At the SevenNet-0 (machine-learned potential) level, cubic CsPbCl3 (Pm-3m) (biaxially strained by +0.8% in the (001) plane) (remark: without LO-TO splitting) shows a highest optical phonon frequency at Γ of 107 cm^-1.
According to HSE06@PBE, Pb5Cl2Br8 (P4/n) (in the Ba5Cl2Br8 lattice) has a calculated direct gap E_g,dir of 3.578 eV.
At the GGA-PBE level, L12 La3In (Pm-3m) (biaxially strained by -2% in the (110) plane) shows a crystal density of 6.907 g/cm3, an avg. NN distance r_NN of 3.518 Å, a minimum first-shell distance around La of 3.518 Å, a distance from lanthanum to the furthest atom in its first coordination sphere of 3.650 Å and a relative change in the (110) interplanar spacing of 1.655 %.
At the GGA-PBE level, KLiTa2O6 (R3) shows an average volume per atom of 12.6 Å3/atom.
According to GGA-PBE, PbSiGe2 (R3m) (biaxially strained by -1% in the (11-20) plane) has an average volume per atom of 26.9 Å3/atom.
According to DFT-LDA, Ag3In2Sn (P4/mmm) has an electronic density of states near the Fermi level (within about 0.2 eV) of 0.369 states/eV per atom.
According to MACE-MPA-0+D3(BJ) (machine-learned potential), Sn5S8Se2 (P-3m1) (P-3m1 order with 20% unlike pairs) has a ΔE_f of -0.52 eV atom⁻¹.
According to rev-vdW-DF2, HfSSe (P3m1) has a calculated direct gap E_g,dir of 1.599 eV.
According to r2SCAN meta-GGA, BaAl2SnO6 (R32) has a crystal density of 6.104 g/cm3, an avg. NN distance r_NN of 1.993 Å, a lattice parameter a of 5.342 Å, a c lattice constant of 13.41 Å and an average Ba-site bond length (3 nearest neighbors) of 2.497 Å.
At the GGA-PBE level, Ga4Al4N7As (Pm) (external pressure of 1.5 GPa) shows a lattice parameter a of 5.670 Å, a b of 3.234 Å, a c lattice constant of 10.93 Å, a crystal density of 4.705 g/cm3, an avg. NN distance r_NN of 1.954 Å and a minimum first-shell distance around As of 2.263 Å.
At the vdW-DF-cx level, HgBi3 (I4/mmm) shows a Fermi velocity averaged over the Fermi surface of 10.20 10⁵ m/s.
According to PBE+U, BaCuCrF7 (C2) has an average volume per atom of 13.8 Å3/atom.
At the GGA-PBE level, V2CSi (R-3m) shows an electronic density of states near the Fermi level (within about 0.2 eV) of 1.002 states/eV per atom and a Fermi velocity averaged over the Fermi surface of 2.841 10⁵ m/s.
At the r2SCAN meta-GGA level, NiFe (I41/amd) shows an electronic density of states near the Fermi level (within about 0.2 eV) of 0.791 states/eV per atom, a Fermi velocity averaged over the Fermi surface of 3.155 10⁵ m/s, a spin polarisation near the Fermi level of -68.00 % and a maximum atom-resolved spin moment of 2.913 Bohr magnetons. Experimentally, NiFe (alloy, Fm-3m) has an ordered moment of 2.6 μB (for Fe, neutron diffuse scattering).
According to rSCAN, a freestanding sheet of InSe (in-plane ε_xx = ε_yy = +2.4%) has a calculated direct gap E_g,dir of 1.458 eV.
At the PBE+D3(BJ) level, ZrVS4 (P-6m2) (biaxially strained by +1% in the (0001) plane) shows a magnetic moment per atom of 0.13 μ_B/atom.
At the PBE+D3(BJ) level, Ta2MoReS8 (Cm) (+2.4% biaxial (100) strain at constant perpendicular cell length) (remark: doubtful) shows an electronic density of states near the Fermi level (within about 0.4 eV) of 0.239 states/eV per atom.
At the MACE-MPA-0 (machine-learned potential) level, MgCdZn2O4 (Pmm2) (biaxially strained by -1% in the (100) plane) shows a strain-induced change in total energy of 1.505 meV per atom and an average in-plane stress (tensile positive) of -1.804 GPa.
At the GGA-PBEsol level, CoCu7In4 (P-3m1) shows an electronic density of states near the Fermi level (within about 0.4 eV) of 0.385 states/eV per atom.
According to GGA-PBE, BaSrHfTiO6 (Pmmm) (-1.5% axial strain in the [001] direction) has a distance from titanium to the furthest atom in its first coordination sphere of 2.061 Å and an average transverse strain of 0.378 %.
At the GGA-PBE level, K2ReF4Cl2 (P4/mmm) shows a ΔE_f of -1.66 eV atom⁻¹.
At the GGA-PBEsol level, MgZnSe2 (P3m1) (biaxially strained by +0.8% in the (0001) plane) shows a lattice parameter a of 4.114 Å, a c lattice constant of 6.665 Å, a crystal density of 4.210 g/cm3, an avg. NN distance r_NN of 2.478 Å, a minimum first-shell distance around Mg of 2.534 Å and a distance from magnesium to the furthest atom in its first coordination sphere of 2.583 Å.
At the revPBE+D3(BJ) level, AgCu2Al3O6 (C2/m) (biaxially strained by -1% in the (001) plane) shows a calculated direct gap E_g,dir of 2.155 eV.
At the PBE+D3(BJ) level, W2SSe3 (P-3m1) (external pressure of 1.5 GPa) shows a lattice parameter a of 3.230 Å, a c lattice constant of 24.82 Å, a crystal density of 9.432 g/cm3, an avg. NN distance r_NN of 2.488 Å, a minimum first-shell distance around S of 2.414 Å and a distance from sulfur to the furthest atom in its first coordination sphere of 2.414 Å.